## As2O7Rb2Sr (C2/c, #15)
r2SCAN meta-GGA results
volume: 17.6 Å³/atom

## Fe2Ge2Pr (I4/mmm, #139)
r2SCAN meta-GGA results
volume: 17.8 Å³/atom
expt.: volume = 17.34 Å³/atom (diffraction)